Simulation summary

| Formula | Space group | System | expt. | Functional | Remark | Result |
|---|---|---|---|---|---|---|
| Mn₂AlB₂ MAB phase | - | P(B) center, 1 in every 10 substituted | - | r²SCAN | doubtful | unit cell dimension a 2.966 Å; b-axis lattice constant 11.22 Å; unit-cell parameter c 2.983 Å; ⟨d⟩ from the doped site to its 2 NNs 1.947 Å; change in average atomic volume 11.35 % |
| CaYPt₂ | P4/mmm, tetragonal | - | - | WC | - | density of states within about 0.2 eV of the Fermi energy 0.421 states/eV per atom; average Fermi velocity 7.515 10⁵ m/s |
| CaC₄O₄(110) surface | I4₁/amd, tetragonal | 4.9 Å slab | - | PET-OMat-S (machine-learned potential) | - | surface energy 0.33 J m⁻² |
| Zr₈CN₂ | C2/m, monoclinic | - | - | r2SCAN+D3(BJ) | - | enthalpy of formation -0.93 eV per atom |
| Ti₂Ni | Fd-3m, cubic | Nb(Ni) center, 1 in every 8 substituted | - | LDA | - | density of states within about 0.4 eV of the Fermi energy 1.241 states/eV per atom |
| Sr2Cu2ZnO2S2 | I4/mmm | (100) surface, 7.9 Å film | bulk Sr2Cu2ZnO2S2 (I4/mmm): band gap = 2.7 eV | HSE06 | - | calculated Eg 1.89 eV |
| Ag₆Cu₃Al₂In | C2/m, monoclinic | - | - | r²SCAN | - | volumetric mass density 8.847 g/cm³; mean distance to the closest neighbouring atom 2.745 Å; unit cell dimension a 9.797 Å; b-axis lattice constant 5.633 Å; unit-cell parameter c 6.847 Å; conventional unit cell angle β 90.23 deg |
| Ga₂Se₂Te | I4₁md, tetragonal | Pd(Ga) center, 1 in every 12 substituted | - | HSE06 | - | calculated largest energy gap near the Fermi level 1.276 eV; calculated HOMO-LUMO gap 0.545 eV; net spin magnetic moment per cell 1 Bohr magnetons; highest spin moment of any atom 0.335 Bohr magnetons |
| BaScAgS₂Se(110) surface | Cmcm, orthorhombic | 7.7 Å slab | - | r2SCAN+rVV10 | - | IP 4.74 eV |
| epsilon-Ti₂N | P4₂/mnm, tetragonal | - | a = 4.94, c = 3.03 Å (ε, tetragonal) | r²SCAN | - | unit cell dimension a 4.936 Å; unit-cell parameter c 3.023 Å |
| Sc3Cu2Al | P4/mmm | - | - | r²SCAN | - | density of states within about 0.2 eV of the Fermi energy 0.594 states/eV per atom |
| BeCdSe₂ | Pmc2₁, orthorhombic | - | - | HSE06 | - | enthalpy of formation -0.79 eV per atom |
| Y₂IrNi₃ | R-3m, rhombohedral | - | - | PBEsol+DMFT | - | maximum PM-phase persistent d-shell moment 0.099 Bohr magnetons; largest instantaneous d-shell magnetic moment 1.034 Bohr magnetons |
| Mg2B | C2/m | - | - | r²SCAN | - | unit cell dimension a 5.457 Å; b-axis lattice constant 3.149 Å; unit-cell parameter c 11.15 Å |
| Sb₄STe₅ | Pm, monoclinic | Bi(Te) center (site 5 of 5), 5% Bi-doped | - | r2SCAN+D3(BJ) | - | unit cell dimension a 7.381 Å; b-axis lattice constant 4.219 Å; unit-cell parameter c 10.46 Å; ⟨d⟩ from the doped site to its 6 NNs 3.148 Å; change in average atomic volume 0.743 % |
| Nb3CN2 | P21 | (110) surface, 8.8 Å film | - | r²SCAN | - | calculated Eg 0.00 eV |
| Ca₂Pt₃PdSi₄ | C222, orthorhombic | Sb(Si) center (site 2 of 3), 1 in every 12 substituted | - | PET-OMat-S (machine-learned potential) | - | substitutional energy 1.06 eV |
| Zr₄FeCu₃ | P4/mmm, tetragonal | - | - | r²SCAN | doubtful | isotropic shear modulus μ (Hill approximation) 37.71 GPa; Hill Young's modulus EH 102.7 GPa; c11 179.1 GPa; c12 92.62 GPa; c13 100.4 GPa; c33 165.1 GPa |
| TaSn2PtSe8 | Pm | - | - | r2SCAN+rVV10 | doubtful: it includes the strain energy of another functional's geometry | enthalpy of formation -0.53 eV per atom |
| TaAlSi | P3₂12, trigonal | - | - | PET-OMAD-S (machine-learned potential) | - | average volume per atom 15.2 Å³/atom |
| Hf₃Zr₂TaN₆ | P3m1, trigonal | - | - | MACE-MPA-0 (machine-learned potential) | - | c44 129.8 GPa; ν (Hill average) 0.261 |
| Fe₄Ni(10-11) surface | R-3m, rhombohedral | 6.3 Å slab | - | PBEsol | - | WF 4.46 eV |
| Ca₂Ni₃P₄ | P-4m2, tetragonal | neutral V(Ni) center (site 3 of 3), vs. pure elements, 36 atoms/cell | - | r2SCAN+rVV10 | - | energy of formation 1.27 eV |
| SnGe | R3m, rhombohedral | neutral Geᵢ center, 32-atom cell, Sn-rich growth conditions | - | LDA | doubtful: it includes the strain energy of another functional's geometry | energy of formation 1.97 eV |
| Ca4AuZn | P4/mmm | - | - | mTASK | - | density of states within about 0.2 eV of the Fermi energy 0.589 states/eV per atom |
| MnCuFeGe₃ | Imma, orthorhombic | - | - | PBEsol | - | density of states within about 0.4 eV of the Fermi energy 0.603 states/eV per atom; spin polarization P close to the Fermi level -18.77 %; highest spin moment of any atom 1.055 Bohr magnetons; enthalpy of mixing ΔH_mix from the Cmmm end members Mn₂FeGe₃ and Cu₂FeGe₃ 6.559 meV/atom |
| CrGe₂(001) surface | Pnma, orthorhombic | 4.1 Å slab | - | HSE06 | - | calculated Eg 0.00 eV |
| W₆Mo | C2/m, monoclinic | - | - | PET-OMAD-S (machine-learned potential) | - | average volume per atom 15.7 Å³/atom |
| Ir2AuZn3 | P4/mmm | In substituting for Zn (next to 4 Au, 4 Ir and 6 Zn), 1 in 12 | - | MN15-L | - | density of states within about 0.4 eV of the Fermi energy 0.249 states/eV per atom |
| V2MoB6 | P6/mmm | W substituting for V, 1 in 6 | - | PBEsol | - | substitutional energy 1.88 eV |
| Ta₃Ru | Pm-3n, cubic | Fe(Ru) center, 1 in every 8 substituted | - | AM05 | - | density of states within about 0.4 eV of the Fermi energy 0.655 states/eV per atom |
| AsP₃ | Cm, monoclinic | two-dimensional structure, 3-layer-thick film | - | MVS | - | calculated Eg 0.93 eV |